{"formula": "orthorhombic AgAl5", "sg": "Pmmm, no. 47", "xc": "DFT (PBEsol)", "volume [Å³/atom]": 16.3}
{"formula": "rhombohedral Pb5S3Se2", "sg": "R-3m, no. 166", "case": "-4.5% uniaxial strain along [0001]", "xc": "DFT (PBEsol)", "remark": "without LO-TO splitting", "highest zone-center phonon frequency [cm-1]": 226}
{"formula": "monoclinic AlAs2Ga3N2", "sg": "Cm, no. 8", "xc": "MS-PBEl", "density of states within about 0.2 eV of the Fermi level [states/eV per atom]": 0.124}
{"formula": "rhombohedral BaPbSe2", "sg": "R-3m, no. 166", "xc": "HLE17", "mean electron effective mass [m_e]": 0.33}
{"formula": "orthorhombic CuZn3", "sg": "Pmmm, no. 47", "xc": "PET-OMAD-S (machine-learned potential)", "shear modulus (Hill average) [GPa]": 39.71, "Young's modulus (Hill average) [GPa]": 105.3, "Poisson's ratio (Hill average)": 0.326, "longitudinal speed of sound in a polycrystal [km/s]": 4.309, "transverse speed of sound in a polycrystal [km/s]": 2.190, "elastic Debye temperature [K]": 310.6}
{"formula": "tetragonal CsNaO4Se", "sg": "I-4, no. 82", "xc": "HSE06+BSE", "binding energy of the lowest direct exciton [eV]": 2.753, "energy of the lowest bright exciton [eV]": 4.654, "refractive index at 589 nm with excitons": 1.567}
{"formula": "trigonal Al5As5GaSb", "sg": "P3m1, no. 156", "xc": "GFN1-xTB (tight binding)", "remark": "without LO-TO splitting", "highest zone-center phonon frequency [cm-1]": 400}
{"formula": "orthorhombic CsRbTe2", "sg": "Pmc21, no. 26", "xc": "r2SCAN+D3(BJ)", "mean electronic relative permittivity": 4.935, "long-wavelength refractive index (mean over directions)": 2.221}
{"formula": "MnCo", "sg": "Pm-3m", "case": "+2.4% biaxial strain in the (110) plane", "xc": "DFT (PBEsol)", "density of states within about 0.2 eV of the Fermi level [states/eV per atom]": 0.908, "mean Fermi velocity [10⁵ m/s]": 3.095, "spin polarisation near the Fermi level [%]": 82.52, "largest spin moment on one atom [μB]": 2.764, "energy relative to the unstrained cell [meV/atom]": 16.15, "mean in-plane stress, positive in tension [GPa]": 9.228}
{"formula": "beta-tellurium trioxide", "case": "-0.8% biaxial strain in the (10-10) plane", "xc": "HSE03", "calculated band gap [eV]": 2.81, "measured": "unstrained TeO3 (VF3-type rhombohedral (phase I, beta-TeO3), R-3c): band gap = 3.25 eV (powder)"}
{"formula": "rhombohedral Mo3Ta2", "sg": "R-3m, no. 166", "xc": "hybrid DFT (HSE06)", "density of states within about 0.2 eV of the Fermi level [states/eV per atom]": 0.363, "shear modulus (Hill average) [GPa]": 109.4, "Young's modulus (Hill average) [GPa]": 287.2, "elastic constant C11 [GPa]": 397.4, "elastic constant C12 [GPa]": 178.3, "elastic constant C13 [GPa]": 204.3}
{"formula": "tetragonal Ag2BeSe4Sn", "sg": "I-4, no. 82", "xc": "PET-MAD-S 1.6 (machine-learned potential)", "elastic constant C44 [GPa]": 22.40, "Poisson's ratio (Hill average)": 0.346, "longitudinal speed of sound in a polycrystal [km/s]": 3.682, "transverse speed of sound in a polycrystal [km/s]": 1.788, "elastic Debye temperature [K]": 205.8}
{"formula": "tetragonal HfO8Pb2Si", "sg": "I-4m2, no. 119", "xc": "AM05", "calculated smallest direct gap [eV]": 0.783}
{"formula": "Ru2Pt", "sg": "P-62m", "xc": "vdW-DF2", "formation energy [eV/atom]": 0.07}
{"formula": "L12 Fe3Pt", "sg": "Pm-3m", "case": "+1.2% biaxial strain in the (110) plane", "xc": "MACE-MPA-0 (machine-learned potential)", "energy relative to the unstrained cell [meV/atom]": 3.191, "mean in-plane stress, positive in tension [GPa]": 3.249}
{"formula": "rhombohedral GeSb2SnTe5", "sg": "R3m, no. 160", "xc": "r2SCAN+rVV10", "formation energy [eV/atom]": -0.13}
{"formula": "Ca2PtAu", "sg": "Amm2", "xc": "hybrid DFT (HSE06)", "formation energy [eV/atom]": -0.85}
{"formula": "tetragonal NbO4W", "sg": "P-421m, no. 113", "xc": "hybrid DFT (HSE06)", "calculated band gap [eV]": 0.00}
{"formula": "tetragonal O4SiSn", "sg": "I-4, no. 82", "case": "at 7.5 GPa", "xc": "DFT (PBEsol)", "lowest optical phonon at the zone centre (negative if imaginary) [cm⁻¹]": 115.1}
{"formula": "tetragonal GeSe4Si3Ti4", "sg": "I-42m, no. 121", "xc": "DFT (LDA)", "formation energy [eV/atom]": -0.96}
{"formula": "YScN2", "sg": "Pmmn", "case": "+1.5% biaxial strain in the (001) plane", "xc": "PET-OMat-S+D3(BJ) (machine-learned potential)", "lowest optical phonon at the zone centre (negative if imaginary) [cm⁻¹]": 47.82}
{"formula": "B8 magnesium telluride", "xc": "DSH", "calculated band gap [eV]": 1.68, "measured": "MgTe (phase not stated): band gap = 3.5 eV (approximate)"}
{"formula": "SiGeS4", "sg": "I41/a", "xc": "MACE-MPA-0+D3(BJ) (machine-learned potential)", "formation energy [eV/atom]": -0.54}
{"formula": "TaSe2", "sg": "R-3m", "case": "-2.25% uniaxial strain along [11-20], other dimensions held", "xc": "HSE06+D3(BJ)", "lowest optical phonon at the zone centre (negative if imaginary) [cm⁻¹]": 163.4}